At the r2SCAN+rVV10 level, Ag₄CuBr₅ [R3m] shows a magnetic moment of 0.00 μB per atom.

According to PET-MAD, on structures that it relaxed and DFT didn't, B2 ZrCo(110) (remark: on (110), next to Co and Zr) has an energy of H2O's fragments side by side by a learned potential, which relaxed the structures of -2.85 eV.

At the r2SCAN+rVV10 level, ZrPt₆Sn(112) [P4/mmm] shows a surface energy of 2.01 J/m².

At the r2SCAN level, Cᵢ in Ni₅Ge₃ [C2/c] shows a binding energy of one added C atom of -2.35 eV, a volume that one added C atom takes up of 10.7 Å³ and a change of the cell's net moment with one C atom added of 0.00 μB.

At the r2SCAN level, the (10-11) surface of hexagonal ZrO [P-62m] shows an adsorption energy of whole NH3 in r2SCAN of -1.25 eV.

According to r2SCAN+U+rVV10, Ti₄NbO₈ [Cm] has a shear modulus of 73 GPa and a Young's modulus of 178 GPa.

According to r2SCAN, the (10-10) surface of PrAg2Zn3 [P6/mmm] (remark: on the PrZn side of (10−10), C next to Pr, H to Pr and Zn) has a barrier to splitting adsorbed CH4 in r2SCAN of 1.01 eV, a barrier to splitting gaseous CH4 in r2SCAN of 0.799 eV, an energy of CH4's fragments side by side in r2SCAN of -0.21 eV and a transition-state energy for splitting CH4 in r2SCAN of 0.80 eV.

At the r2SCAN+rVV10 level, alpha-PbO2-type GeO₂ [Pbcn] shows a shear modulus of 150 GPa and a Young's modulus of 380 GPa. Experimentally, GeO2 (amorphous) has a shear modulus of 18.7 GPa (glass, listed for glass transition range). Experimentally, GeO2 (amorphous, glass) has a Young's modulus of 43.3 GPa.

According to r2SCAN+rVV10, U₈CuSb₈Te₇ [I4mm] has a volume of 28.5 Å³ per atom.

According to r2SCAN+rVV10, CaC₂ [I4/mmm] has a volume of 15.7 Å³ per atom. In the lab, CaC2 (P-1) shows a volume of 16.32 Å³/atom (diffraction).

According to r2SCAN+U, the (001) surface of BaMn(PO4)F2 [P21/c] has a surface energy of 0.66 J/m².

At the r2SCAN level, Gd₂Al₃Si₄ [Cmce] shows a volume of 18.4 Å³ per atom.

At the r2SCAN level, Ti₄Ni₄Si₇ [I4/mmm] shows a shear modulus of 112 GPa and a Young's modulus of 279 GPa.

According to r2SCAN+rVV10, Cd₄Te₃Se(110) [P4̄3m] has a surface energy of 0.38 J/m².

At the r2SCAN+rVV10 level, IrCuAl2 [P4/mmm] shows a volume of 13.1 Å³ per atom.

At the r2SCAN level, V(N)⁰ in Zr₃MoN₆ [Cmc2₁] (N-rich) shows a formation energy of 2.47 eV.

According to r2SCANh, Sr₁₆SnGe₁₅O₄₈ [Fm3̄m] has a calculated band gap with spin-orbit coupling of 2.05 eV, a density of 6.36 g/cm³ and an energy above competing phases of 80 meV/atom.

According to HSE06 with spin-orbit coupling where it matters, at 300 K, Sr3Zr2O7 [Ccce] has a density-of-states mass of the electrons in HSE06 of 1.25 mₑ.

According to r2SCAN, SmHf₂N₃ [I4/mmm] has a formation energy of -1.74 eV per atom.

According to r2SCAN+rVV10, SrRhBi2 [Immm] has a formation energy of -0.58 eV per atom.

According to r2SCAN, La₃Pd₃Al(041) [Cmcm] has a surface energy of 1.01 J/m².

At the r2SCAN level, Hᵢ in Ba₂Pd₅Ge₄ [Cmce] shows a binding energy of one added H atom of -0.26 eV, a volume that one added H atom takes up of 2.1 Å³ and a change of the cell's net moment with one H atom added of 0.00 μB.

According to r2SCAN+rVV10, FeMoO₄ [P1̄] (remark: the magnetic order is undecided) has a largest atomic moment of 3.44 μB and a magnetisation of 0.59 T.

According to r2SCAN, A15 W₃Si(211) [Pm3̄n] has a work function of 4.37 eV.

According to r2SCAN, YPd5Ga2 [I4/mmm] has a volume of 15.8 Å³ per atom.

According to r2SCAN, Sm2GaTe [R-3m] (remark: 4f moments left out) has a magnetic moment of 0.00 μB per atom.

At the r2SCAN+rVV10 level, Sn₂O(CN₂) [Pccn] shows a shear modulus of 23 GPa and a Young's modulus of 55 GPa.

At the r2SCAN+rVV10 level, Cu₂CdSiTe₂Se₂(100) [C2] shows an ionization energy of 4.88 eV.

At the the study of a defect (r2SCAN+rVV10, against HSE06's band edges) level, S on I's site in AcH2I [P-3m1] shows a defect's formation energy in mid-gap, under the growth that favours it of 2.67 eV.

According to r2SCAN, Ga₂SiTe(102) [I4̄2d] has a surface energy of 0.72 J/m².

At the r2SCAN level, HfTaSe₄ [C2/m] shows a shear modulus of 21 GPa and a Young's modulus of 50 GPa.

According to HSE06+D3, Rb₂PbO₃ [Cmc2₁] has a magnetic moment of 0.00 μB per atom.